CeNiIn4 (Cmcm): calculated and measured properties

Band gap: calculated: r²SCAN 0.00 eV | lab: 0 eV (metallic, no gap)